Simulation summary

crystal  space group  system  experiment  functional  remark  volume [Å³/atom]
Pb3CdS2Se2  R3m, no. 160  -  -  LDA  -  24.9
RhPt5  P4/mmm, no. 123  -  -  HSE06  -  14.9
Hf3Ir6Zn2Ga  Immm, no. 71  -  -  r²SCAN  -  15.5
ordered Cd0.75Mg0.25S0.75Se0.25  R3m, no. 160  -  -  PET-OMat-S (machine-learned potential)  -  26.3
MgTi2Sn  P4/mmm, no. 123  -  -  PBEsol  -  18.2
Co2Zn2Ge  P-3m1, no. 164  uniaxially strained by -1.6% along [11-20]  -  HSE06  -  13.2
SrRuTeO6  P312, no. 149  -  -  HSE06  -  14.1
Cu2InGaS4  I-4  -1.5% uniaxial strain along [110]  -  PBEsol  -  19.4
MgNi2Al  P4/mmm, no. 123  uniaxially strained by +2.25% along [110]  -  LDA  -  12.4
SrCu2SiS3Se  P1, no. 1  -  -  r2SCAN0+SOC  -  21.3
MoSSe  Cm, no. 8  -  -  GFN1-xTB (tight binding)  doubtful: it relaxed to a cell whose proportions differ from the given one's by over 8%  18.8
ordered In0.25Ga0.25Al0.5Sb0.5As0.5  Cm, no. 8  -  -  r²SCAN  -  27.2
CaLaRhNi  Amm2  -  -  r²SCAN  -  22.7
kesterite-type CZTSe  -  -  Cu2ZnSnSe4 (I-42m): volume 22.93 Å³/atom (diffraction)  HSE06  -  23.5
SrLuAuSTe2  Cmcm, no. 63  -  -  PET-OMAD-S+D3(BJ) (machine-learned potential)  -  24.6
Bi2Te3  Pnma  -  Bi2Te3 (R-3m): volume 33.95 Å³/atom (diffraction)  vdW-DF2  -  41.9
chalcopyrite copper gallium telluride  -  -  -  SOGGA  -  26.4
WPdPt  Cmcm, no. 63  +2.4% isotropic strain within the (100) plane  -  r²SCAN  -  15.5
Ba2CuO3  Immm, no. 71  uniaxially strained by -0.5% along [001]  -  r2SCAN+rVV10  -  16.7
ZrSn2S3Se3  P3m1  +1.5% uniaxial strain along [11-20]  -  sX-LDA  -  23.9
Zn (zinc)  R-3m, no. 166  -  Zn (P63/mmc): volume 15.21 Å³/atom (diffraction)  PBEsol  -  14.3
ordered Rb0.5K1.5ZnAsH  Pm, no. 6  uniaxially strained by -2.4% along [001]  -  PBEsol  -  25.4
ordered FeSi0.5Ge0.5  P4/mmm, no. 123  -  -  vdW-DF3-opt1  -  10.8
Mg2PtPd  P4/mmm, no. 123  -  -  HSE12s  -  15.6
HfSnS4  P-3m1, no. 164  -  -  PET-OMAD-S+D3(BJ) (machine-learned potential)  -  20.7
ZrVCo  Imma  -  -  PBEsol  -  14.5
MgHfIrGa  F-43m, no. 216  -  -  N12-SX  -  16.7
Zr8Fe3Ni  P422, no. 89  -  -  HSE06  -  18.6
SrCa2Zn  P4mm  -  -  r²SCAN  -  36.1
W3Rh5  Amm2, no. 38  at 4.5 GPa  -  PBEsol  -  14.0
K3La3S3TeSe2  Cm  -  -  r²SCAN  -  31.8
ordered Mg0.25Zn0.75O  I4/mmm, no. 139  -  -  MACE-MPA-0 (machine-learned potential)  -  10.1